DFT results

| formula | space group | system | method | result | expt. |
|---|---|---|---|---|---|
| Be4CdTe5 | I-4m2, no. 119 | neutral cadmium monovacancy (VCd), Cd-rich regime | r²SCAN+rVV10 | defect formation energy 1.61 eV | - |
| Cd11TcAs24 | C222, no. 21 | (001) facet | r²SCAN+rVV10 | surface energy σ 0.69 J m⁻² | - |
| Ba6Si2O | P21/c, no. 14 | - | DFT-r2SCAN | crystallographic density Dx 4.39 g/cm3; decomposition energy (negative if stable) 63 meV atom⁻¹; cohesion energy 3.57 eV atom⁻¹ | - |
| Ga2Sr3O6 | R-3c, no. 167 | - | DFT-r2SCAN | average volume per atom 13.1 Å³/atom | - |
| Ni4ErGe | Cmmm, no. 65 | - | DFT-r2SCAN | crystallographic density Dx 9.73 g/cm3; decomposition energy (negative if stable) -29 meV atom⁻¹; density of states at the Fermi level 0.63 per eV per atom | - |
| GaZr3N | Cmcm, no. 63 | - | r²SCAN+rVV10 | computed bandgap energy 0.00 eV | - |
| 2H-InSe | P63/mmc, no. 194 | - | DFT (LDA) | incompressibility 30 GPa | InSe (3-layer polytype, R3m): bulk modulus 35 GPa (ultrasonic measurement) |
| ytterbium aluminium garnet (Al5Yb3O12) | - | - | DFT-r2SCAN | crystallographic density Dx 6.64 g/cm3; decomposition energy (negative if stable) -37 meV atom⁻¹; cohesion energy 6.32 eV atom⁻¹ | density 6.62 g/cm³ (garnet) |
| TiAg2Cs2S4 | P42/mcm, no. 132 | - | DFT-r2SCAN | average volume per atom 28.1 Å³/atom | volume 27.35 Å³/atom (153 K, diffraction) |
| ScAg8La7O16 | P-1, no. 2 | - | r²SCANh | formation energy per atom -2.38 eV atom⁻¹ | - |
| Sn5Se6 | R-3m, no. 166 | - | r²SCAN+rVV10 | average volume per atom 26.6 Å³/atom | - |
| beta-ZnP2 | P21/c | (100) surface | the study of adsorption in HSE06+D4 (starting from r²SCAN's structures) | E_ads(O) from HSE06+D4 0.25 eV; E_ads(S) from HSE06+D4 -0.40 eV; HSE06-D4 adsorption energy of O relative to that of S 0.659 eV | - |